Simulation summary

| Formula | Space group | Case | Functional | Remark | Result | experiment |
|---|---|---|---|---|---|---|
| CrRu2Rh6 | C2/m | +2.4% biaxial strain in the (001) plane | HSEsol | - | volume 13 A^3/atom | - |
| HfO6SnZr | P3m1, no. 156 | - | MACE-MPA-0 (machine-learned potential) | - | volume 11 A^3/atom | - |
| In2Al5As4P3 | R3m | - | r2SCAN meta-GGA | - | volume 23 A^3/atom | - |
| As2Nb | C2/m, no. 12 | under biaxial strain of -1.2% in the (001) plane | PBE0 | doubtful | calculated VBM–CBM gap 0.6 eV | unstrained As2Nb (C2/m): band gap 0 eV (a metal, no gap) |
| AlAgMo2O8 | P-3m1 | - | DFT (PBEsol) | - | E_form -1.9 eV per atom | - |
| Ga3AlBSb5 | R3m | +3% biaxial strain in the (0001) plane | r2SCAN meta-GGA | - | volume 28 A^3/atom | - |
| GeO8PbZn4 | C2/m, no. 12 | - | SevenNet-l3i5+D3(BJ) (machine-learned potential) | - | lowest zone-center optical phonon frequency (negative if imaginary) 52.68 cm⁻¹ | - |
| Al3Ni2Rh | P3m1, no. 156 | - | mBEEF | - | E_form -0.4 eV per atom | - |
| C16H4Cl4N4 | P-1, no. 2 | pressure: 1 GPa | HSE06+D3 | - | calculated Eg (direct) 2.354 eV | - |
| In2SbTe3Tl2 | Imm2, no. 44 | - | HSE06 hybrid DFT | doubtful: it includes the strain energy of another functional's geometry | E_form -0.2 eV per atom | - |
| CdPb6Se8Sn | P2/m, no. 10 | -0.5% strain applied along the [100] axis | HSE06 hybrid DFT | - | calculated VBM–CBM gap 0.5 eV | - |
| Hf2SSe5Sn | P3m1, no. 156 | under biaxial strain of -2% in the (0001) plane | r2SCAN+rVV10 | - | hole eff. mass (directional harmonic avg.) 0.278 m_0 | - |